DFT results

- cotunnite HfO2 (Pnma): hybrid DFT (HSE06) theoretical largest eigenvalue gap in the neighborhood of the Fermi level 4.857 eV, theoretical HOMO-LUMO energy gap ΔEHL 4.857 eV; vs lab value: HfO2 (P21/c): band gap 5.9 eV
- Cd4Zn2Se3Te3 (P3m1): HSE03 theoretical largest eigenvalue gap in the neighborhood of the Fermi level 0.978 eV, theoretical HOMO-LUMO energy gap ΔEHL 0.978 eV
- beta-Si3N4 (P63/m), Rh substituting for Si, 1 in 18: hybrid DFT (HSE06) theoretical largest eigenvalue gap in the neighborhood of the Fermi level 1.883 eV, theoretical HOMO-LUMO energy gap ΔEHL 1.712 eV, total spin moment per cell 1 μ_B, largest atomic spin magnetic moment 0.447 μ_B; vs lab value: undoped Si3N4 (amorphous): band gap 5.0 eV (stoichiometric)
- Ba2ZrTiO6 (P4mm): hybrid DFT (HSE06) theoretical largest eigenvalue gap in the neighborhood of the Fermi level 3.937 eV, theoretical HOMO-LUMO energy gap ΔEHL 3.937 eV; vs lab value: Ba2ZrTiO6 (alloy, Pm-3m): band gap 3.3 eV (diffuse reflectance)
- RbLiTeCl6 (P312), neutral Li interstitial, 27-atom cell: DD-r²SCANH theoretical largest eigenvalue gap in the neighborhood of the Fermi level 2.536 eV, total spin moment per cell 1 μ_B, largest atomic spin magnetic moment 0.185 μ_B
- FeSi-type RuSi (P2_13): DFT (r2SCAN) theoretical largest eigenvalue gap in the neighborhood of the Fermi level 0.294 eV, theoretical HOMO-LUMO energy gap ΔEHL 0.294 eV; vs lab value: band gap 0.26 eV (electrical transport)
- Cd3STe2 (Imm2), P dopant on a S site, 1 in every 5 substituted: hybrid DFT (HSE06) theoretical largest eigenvalue gap in the neighborhood of the Fermi level 1.350 eV, theoretical HOMO-LUMO energy gap ΔEHL 0.000 eV
- BeO (P4_2/mnm), As dopant on an O site, 1 in every 16 substituted: hybrid DFT (HSE06) theoretical largest eigenvalue gap in the neighborhood of the Fermi level 3.350 eV, theoretical HOMO-LUMO energy gap ΔEHL 1.812 eV, total spin moment per cell 1 μ_B, largest atomic spin magnetic moment 0.262 μ_B; vs lab value: undoped BeO (wurtzite, P63mc): band gap 10.6 eV
- Ga7P3AsSb3 (Cm): PBEsol0 theoretical largest eigenvalue gap in the neighborhood of the Fermi level 0.645 eV, theoretical HOMO-LUMO energy gap ΔEHL 0.645 eV
- SrZn2O3 (Immm): DFT-PBEsol theoretical largest eigenvalue gap in the neighborhood of the Fermi level 1.296 eV, theoretical HOMO-LUMO energy gap ΔEHL 1.296 eV
- CaIrO3-type MgGeO3, Ga dopant on a Mg site, 1 in every 6 substituted: hybrid DFT (HSE06) (remark: doubtful: the moment doesn't fit the electron count, so bands are partly filled on this k-mesh) theoretical largest eigenvalue gap in the neighborhood of the Fermi level 2.987 eV, theoretical HOMO-LUMO energy gap ΔEHL 0.000 eV, total spin moment per cell 0.750 μ_B, largest atomic spin magnetic moment 0.379 μ_B; vs lab value: undoped MgGeO3 (Pbca): optical gap 5.68 eV (polycrystal, 295 K, diffuse reflectance)
- stibnite Sb2S3, Ge dopant on a Sb site (3-fold site), 1 in every 16 substituted: rVV10 theoretical largest eigenvalue gap in the neighborhood of the Fermi level 0.962 eV, theoretical HOMO-LUMO energy gap ΔEHL 0.086 eV; vs lab value: undoped Sb2S3 (Pnma): band gap 1.62 eV
- In2Al5As7 (R3m), Pb dopant on an In site (site 1 of 2), 1 in every 6 substituted: hybrid DFT (HSE06) (remark: doubtful) theoretical largest eigenvalue gap in the neighborhood of the Fermi level 0.639 eV, total spin moment per cell 0.998 μ_B, largest atomic spin magnetic moment 0.141 μ_B
- ZrS3 (P2_1/m), Te dopant on a Zr site, 1 in every 8 substituted: HSE06+D3(BJ) theoretical largest eigenvalue gap in the neighborhood of the Fermi level 1.891 eV, theoretical HOMO-LUMO energy gap ΔEHL 1.891 eV; vs lab value: undoped ZrS3 (monoclinic, P21/m): optical gap 2.17 eV (single crystal, optical transmission)
- Rb2AgTaS4 (P-1), P substituting for S, 1 in 16: DFT (r2SCAN) theoretical largest eigenvalue gap in the neighborhood of the Fermi level 1.818 eV, theoretical HOMO-LUMO energy gap ΔEHL 0.805 eV
- Mg2Sn2P3As (C2): DFT-PBEsol theoretical largest eigenvalue gap in the neighborhood of the Fermi level 1.046 eV, theoretical HOMO-LUMO energy gap ΔEHL 1.046 eV